Simulation summary

crystal & symmetry & system & method & result & measured \\
\hline
SrNi2Ge2 & I4/mmm & +2% uniaxial strain along [001] & GGA-PBE & lattice constant a 4.177 Å; cell parameter along the c axis 10.55 Å; density ρ 6.316 g/cm3; mean NN distance 2.566 Å; minimum first-shell distance around Sr 3.312 Å; longest center-to-vertex distance in the Sr coordination polyhedron 3.779 Å & unstrained SrNi2Ge2 (I4/mmm): a = 4.17, c = 10.25 Å \\
BaAl$_2$SnO$_6$ & #121 & - & GGA-PBEsol & lattice constant a 5.400 Å; cell parameter along the c axis 7.525 Å; density ρ 6.145 g/cm3; mean NN distance 2.023 Å & - \\
Ti$_2$MoAlC$_2$ & #186 & P = 7.5 GPa & GGA-PBE & lattice constant a 3.013 Å; cell parameter along the c axis 18.30 Å; density ρ 5.599 g/cm3; mean NN distance 2.199 Å; minimum first-shell distance around Al 2.763 Å; longest center-to-vertex distance in the Al coordination polyhedron 3.013 Å & - \\
WN & #139 & - & GGA-PBE & lattice constant a 2.834 Å; cell parameter along the c axis 12.25 Å; density ρ 13.36 g/cm3; mean NN distance 2.090 Å; minimum distance from W to any other atom 2.090 Å & WN (phase not stated): density = 15940 kg/m³ \\
ordered Sn$_{0.75}$Si$_{0.25}$O$_2$ & #65 & ε_[001] = +2%, uniaxial & GGA-PBE & lattice constant a 6.551 Å; b lattice parameter 6.587 Å; cell parameter along the c axis 6.354 Å; density ρ 6.204 g/cm3; mean NN distance 1.932 Å; minimum first-shell distance around O 1.844 Å & - \\
Ag$_3$In & #65 & - & GGA-PBEsol & lattice constant a 3.120 Å; b lattice parameter 4.957 Å; cell parameter along the c axis 9.500 Å; density ρ 9.910 g/cm3; mean NN distance 2.810 Å & - \\
Lu$_2$AgTl & #225 & - & GGA-PBEsol & lattice constant a 7.174 Å; density ρ 11.91 g/cm3; mean NN distance 3.106 Å; minimum first-shell distance around Tl 3.106 Å; longest center-to-vertex distance in the Tl coordination polyhedron 3.106 Å & - \\
TaSnS$_2$ & #194 & - & r²SCAN & lattice constant a 3.326 Å; cell parameter along the c axis 17.52 Å; density ρ 7.198 g/cm3; mean NN distance 2.559 Å & a = 3.307, c = 17.44 Å (neutron powder diffraction), density = 7.31 g/cm³ (density from cell, neutron powder diffraction) \\
gray tin (Sn) & - & - & GGA-PBEsol & lattice constant a 6.530 Å; density ρ 5.663 g/cm3; mean NN distance 2.828 Å & a = 6.489 Å (α, diamond, below 13 C), density = 5765 kg/m³, or 5.765 g/cm³ (α-Sn, 274 K) \\
AuInSeTe & #156 & P = 2 GPa & GGA-PBE & lattice constant a 4.416 Å; cell parameter along the c axis 7.168 Å; density ρ 7.110 g/cm3; mean NN distance 2.648 Å; minimum first-shell distance around Te 2.878 Å; longest center-to-vertex distance in the Te coordination polyhedron 2.962 Å & - \\
TaMoCN & P3m1 & - & GGA-PBEsol & lattice constant a 2.907 Å; cell parameter along the c axis 5.750 Å; density ρ 11.95 g/cm3; mean NN distance 2.186 Å & - \\
ZnPb2SnO5 & P3m1 & -1.6% biaxial strain in the (0001) plane & rev-vdW-DF2 & lattice constant a 3.298 Å; cell parameter along the c axis 15.07 Å; density ρ 7.938 g/cm3; mean NN distance 2.140 Å; minimum first-shell distance around Sn 2.117 Å; longest center-to-vertex distance in the Sn coordination polyhedron 2.175 Å & - \\
delta′-NbN & - & relaxed from P63/mmc & GGA-PBE & lattice constant a 2.983 Å; cell parameter along the c axis 5.571 Å; density ρ 8.269 g/cm3; mean NN distance 2.215 Å; minimum distance from Nb to any other atom 2.215 Å & a = 2.968, c = 5.549 Å (δ', anti-NiAs type, 298 K); NbN (hexagonal): density = 8.4 g/cm³ \\
NbMn & #166 & - & GGA-PBE & lattice constant a 2.987 Å; cell parameter along the c axis 11.58 Å; density ρ 8.231 g/cm3; mean NN distance 2.588 Å; minimum first-shell distance around Mn 2.588 Å; longest center-to-vertex distance in the Mn coordination polyhedron 2.588 Å & - \\
FeNbS$_2$Se$_2$ & #187 & - & rVV10 & lattice constant a 3.364 Å; cell parameter along the c axis 12.09 Å; density ρ 5.197 g/cm3; mean NN distance 2.472 Å & - \\
BaReO$_3$ & #221 & - & GGA-PBE & lattice constant a 4.047 Å; density ρ 9.307 g/cm3; mean NN distance 2.191 Å; minimum first-shell distance around Re 2.024 Å; longest center-to-vertex distance in the Re coordination polyhedron 2.024 Å & - \\
ordered Mg$_{0.2}$Zn$_{0.8}$O & #8 & - & GGA-PBE & lattice constant a 10.84 Å; b lattice parameter 3.276 Å; cell parameter along the c axis 8.000 Å; density ρ 4.921 g/cm3; mean NN distance 1.994 Å; conventional-cell β 119.6 ° & - \\
MnFe$_7$B$_4$ & #35 & +2.4% (001) biaxial strain & GGA-PBEsol & lattice constant a 4.233 Å; b lattice parameter 7.253 Å; cell parameter along the c axis 6.948 Å; density ρ 7.615 g/cm3; mean NN distance 2.139 Å; minimum first-shell distance around Mn 2.177 Å & - \\
HfNbC$_2$ & #123 & +1.5% (001) biaxial strain & GGA-PBEsol & lattice constant a 3.249 Å; cell parameter along the c axis 4.492 Å; density ρ 10.35 g/cm3; mean NN distance 2.246 Å; minimum first-shell distance around Hf 2.246 Å; longest center-to-vertex distance in the Hf coordination polyhedron 2.297 Å & - \\
GeSi2O6 & C222 & -3% biaxial strain in the (001) plane & GGA-PBEsol & lattice constant a 4.989 Å; b lattice parameter 8.777 Å; cell parameter along the c axis 5.874 Å; density ρ 2.903 g/cm3; mean NN distance 1.624 Å; minimum first-shell distance around O 1.607 Å & - \\
CdZnSSe & #156 & - & GGA-PBEsol & lattice constant a 4.009 Å; cell parameter along the c axis 6.716 Å; density ρ 5.130 g/cm3; mean NN distance 2.438 Å; minimum first-shell distance around S 2.406 Å; longest center-to-vertex distance in the S coordination polyhedron 2.503 Å & - \\
ZnSiO$_3$ & #160 & - & PBE+D3(BJ) & lattice constant a 2.917 Å; cell parameter along the c axis 21.50 Å; density ρ 4.447 g/cm3; mean NN distance 1.856 Å & ZnSiO3 (ilmenite, R-3): density = 5.253 g/cm³ (X-ray density, powder X-ray diffraction) \\
MgNi$_3$O$_4$ & #166 & +2.4% (11$\bar{2}$0) biaxial strain & GGA-PBEsol & lattice constant a 5.930 Å; cell parameter along the c axis 7.317 Å; density ρ 6.046 g/cm3; mean NN distance 2.072 Å; minimum first-shell distance around Mg 2.072 Å; longest center-to-vertex distance in the Mg coordination polyhedron 2.117 Å & - \\
InAl$_3$P$_2$As$_2$ & #25 & -1.5% (010) biaxial strain & GGA-PBEsol & lattice constant a 3.946 Å; b lattice parameter 4.062 Å; cell parameter along the c axis 11.17 Å; density ρ 3.780 g/cm3; mean NN distance 2.408 Å; minimum first-shell distance around Al 2.363 Å & - \\
Ga$_7$As$_3$PSb$_3$ & #1 & - & GGA-PBE & lattice constant a 7.228 Å; b lattice parameter 7.234 Å; cell parameter along the c axis 7.238 Å; density ρ 5.108 g/cm3; mean NN distance 2.500 Å & - \\
Cr7CdO12 & Im-3 & - & PBE+U & lattice constant a 7.476 Å & - \\
TiMo3S4Se4 & Pmm2 & +1% biaxial strain in the (010) plane & r²SCAN+rVV10 & lattice constant a 3.295 Å; b lattice parameter 12.61 Å; cell parameter along the c axis 5.742 Å; density ρ 5.428 g/cm3; mean NN distance 2.476 Å; minimum first-shell distance around Mo 2.435 Å & - \\
GeSc2Se2Te2 & I-4m2 & +0.75% biaxial strain in the (001) plane & GGA-PBEsol & lattice constant a 5.640 Å; cell parameter along the c axis 11.42 Å; density ρ 5.264 g/cm3; mean NN distance 2.779 Å; minimum first-shell distance around Sc 2.726 Å; longest center-to-vertex distance in the Sc coordination polyhedron 2.823 Å & - \\
FeB-type YNi & Pnma & - & GGA-PBEsol & lattice constant a 7.039 Å; b lattice parameter 4.068 Å; cell parameter along the c axis 5.397 Å; density ρ 6.344 g/cm3; mean NN distance 2.658 Å; minimum first-shell distance around Ni 2.480 Å & a = 7.12 Å (single crystal, single-crystal rotation and Weissenberg X-ray photographs, on the paper's own axes) \\
SnSSe & P3m1 & +1.2% biaxial strain in the (0001) plane & r²SCAN+D3(BJ) & lattice constant a 3.788 Å; cell parameter along the c axis 30.11 Å; density ρ 5.099 g/cm3; mean NN distance 2.645 Å; minimum first-shell distance around Sn 2.606 Å; longest center-to-vertex distance in the Sn coordination polyhedron 2.702 Å & - \\
TiMn$_2$Bi & #140 & - & GGA-PBE & lattice constant a 10.43 Å; cell parameter along the c axis 5.394 Å & - \\
wurtzite MgTe & - & -4.5% (0001) biaxial strain & GGA-PBEsol & lattice constant a 4.357 Å; cell parameter along the c axis 7.715 Å; density ρ 3.978 g/cm3; mean NN distance 2.739 Å; minimum first-shell distance around Mg 2.739 Å; longest center-to-vertex distance in the Mg coordination polyhedron 2.774 Å & unstrained MgTe (wurtzite, P63mc): a = 4.53, c = 7.35 Å, density = 3.86 g/cm³ (calculated (X-ray) density) \\